## hexagonal manganese zinc silicide (Mn3Zn9Si) (No. 194)
PBE results
atomic volume: 14.4 Å³/atom

## monoclinic mercury zinc telluride (HgZn7Te8) (No. 6), +3% biaxial strain in the (010) plane
PBEsol results
atomic volume: 29.9 Å³/atom

## cubic niobium nitride (No. 225)
r2SCAN+rVV10 results
atomic volume: 10.7 Å³/atom
expt.: volume 10.52 Å³/atom (diffraction)

## B2 LuAu (No. 221)
PBE+D3(BJ) results
atomic volume: 21.3 Å³/atom
expt.: volume 21.35 Å³/atom (diffraction)

## triclinic sodium lithium yttrium sulfide (NaLiY2S4) (No. 1), P1 order
r²SCAN results
atomic volume: 21.3 Å³/atom

## orthorhombic AlB5N6 (No. 38)
GFN1-xTB (tight binding) results
remark: doubtful: it relaxed to a cell whose proportions differ from the given one's by over 8%
atomic volume: 10.9 Å³/atom

## tetragonal rubidium copper titanium nitride (RbCuTiN2) (No. 115), -1.5% uniaxial strain along [100]
PET-MAD-S 1.6 (machine-learned potential) results
atomic volume: 16.7 Å³/atom

## monoclinic tin silicide (Sn2Si3) (No. 8), +1% biaxial strain in the (001) plane
PBEsol results
atomic volume: 25.5 Å³/atom

## rock-salt GaN (Fm-3m), +0.8% uniaxial strain along [111]
r²SCAN results
atomic volume: 9.5 Å³/atom
expt.: unstrained GaN (P63mc): volume 11.52 Å³/atom (diffraction)

## cubic trinickel aluminide (No. 225)
LDA results
atomic volume: 10.6 Å³/atom

## cubic RuNi2Cd intermetallic (No. 225)
PET-OMat-S (machine-learned potential) results
atomic volume: 13.9 Å³/atom

## rhombohedral Al6N5As (No. 155)
r2SCAN+rVV10 results
atomic volume: 14.3 Å³/atom

## monoclinic cadmium mercury zinc sulfide (Cd2HgZn2S5) (No. 8), -0.5% uniaxial strain along [010]
Stillinger-Weber (force field) results
atomic volume: 22.7 Å³/atom

## 2H-tungsten diselenide (No. 194)
LDA+SOC results
atomic volume: 19.5 Å³/atom
expt.: volume 20.26 Å³/atom (diffraction)

## hexagonal Ge3As4 (No. 173)
r²SCAN results
atomic volume: 26.8 Å³/atom

## CdCl2 (R-3m)
LDA results
atomic volume: 23.4 Å³/atom
expt.: volume 24.94 Å³/atom (diffraction)

## Th2N2BrCl (P21/m), +3% biaxial strain in the (001) plane
r²SCAN results
atomic volume: 21.5 Å³/atom

## tetragonal lanthanum iron silicide (LaFeSi) (No. 129), -1% uniaxial strain along [110]
r²SCAN results
atomic volume: 20.0 Å³/atom

## Pt5Al3 (Pbam)
PBEsol results
atomic volume: 14.4 Å³/atom

## MgZn2O3 (Cmc21), -3% uniaxial strain along [010]
rigid-ion Morse (force field) results
atomic volume: 11.7 Å³/atom

## tetragonal lead hafnium titanium oxide (Pb2HfTiO6) (No. 99)
PBEsol results
atomic volume: 13.2 Å³/atom

## cubic barium calcium iridium oxide (Ba2CaIrO6) (No. 225)
MACE-MPA-0 (machine-learned potential) results
remark: not the ground state
atomic volume: 15.1 Å³/atom
expt.: volume 14.63 Å³/atom (298 K, diffraction)

## hexagonal Ni6BSi2 (No. 189)
PET-MAD-S 1.6 (machine-learned potential) results
atomic volume: 10.0 Å³/atom
expt.: volume 10.38 Å³/atom (diffraction)

## orthorhombic magnesium zinc oxide (Mg3ZnO4) (No. 65), +2.4% biaxial strain in the (001) plane
PBEsol results
atomic volume: 9.8 Å³/atom

## monoclinic lutetium tantalate (No. 13), -1.5% uniaxial strain along [100]
PBE results
remark: doubtful: this method may have relaxed the cell to another structure than the given one
atomic volume: 12.6 Å³/atom
expt.: unstrained LuTaO4 (P2/c): volume 11.92 Å³/atom (diffraction)

## hexagonal hafnium phosphide (Hf2P) (No. 189)
SevenNet-0 (machine-learned potential) results
atomic volume: 18.0 Å³/atom

## tetragonal scandium titanium tantalum oxide (ScTiTaO6) (No. 102)
PBE results
atomic volume: 11.6 Å³/atom

## Ga5AlP6 (Cm), -2% biaxial strain in the (001) plane
PET-OMAD-S+D3(BJ) (machine-learned potential) results
atomic volume: 19.1 Å³/atom

## orthorhombic tungsten molybdenum silicide (W2MoSi6) (No. 69)
SevenNet-0 (machine-learned potential) results
atomic volume: 13.7 Å³/atom

## Pb4Sb2O (I4/mmm)
PBEsol results
atomic volume: 27.6 Å³/atom

## tetragonal magnesium zinc antimonide (MgZn5Sb4) (No. 111), at 4.5 GPa
PBE results
atomic volume: 24.3 Å³/atom

## TiFeO3 (R3m)
SevenNet-0 (machine-learned potential) results
atomic volume: 15.8 Å³/atom
expt.: TiFeO3 (R-3): volume 10.53 Å³/atom (diffraction)